Simulation summary

crystal, symmetry, case, experiment, functional, result
Y2NICl2, "C2/m, no. 12", -, -, r²SCAN+rVV10, formation energy -2.23 eV/atom
Ag2CdBr4, Cmmm, -, -, DFT-HSE06, calculated smallest valence-to-conduction band separation at the same k-point 2.29 eV
Ca3SbBO3, P63/mmc, (10-12) surface, -, DFT-r2SCAN, specific surface energy 0.98 J m-2
Mg2Ni2H5, P4/mmm, "(110) surface, no spin", -, DFT-r2SCAN, work function Φ 4.00 eV
GeO (germanium monoxide), "P2_12_12_1, no. 19", -, -, AFQMC on cohesion (with the RPA's size correction), E_coh (AFQMC) 4.56 eV/atom; relative correlation contribution to the cohesive energy 47.4 %
K4ZnP2, "R-3m, no. 166", -, volume = 34.53 Å³/atom (diffraction), AFQMC on the volume (with the RPA's size correction), AFQMC bulk modulus 20.1 GPa; AFQMC atomic volume 33.86 Å3/atom; relative AFQMC correction to the equilibrium volume -0.8 %
FeSi-type RuSi, P213, -, -, AFQMC on cohesion (with the RPA's size correction), E_coh (AFQMC) 6.481 eV/atom; relative correlation contribution to the cohesive energy 74 %
NbFe6Ge6, "P6/mmm, no. 191", -, -, PBEsol+DMFT at 600 K with a fixed double counting, share of the density of states projected onto magnetic ions at the poorer gap edge in dynamical mean-field theory (0 if there is no gap or a wide band sets it) 0.00 %; average long-lived magnetic moment of the Fe atoms from DMFT 1.21 Bohr magnetons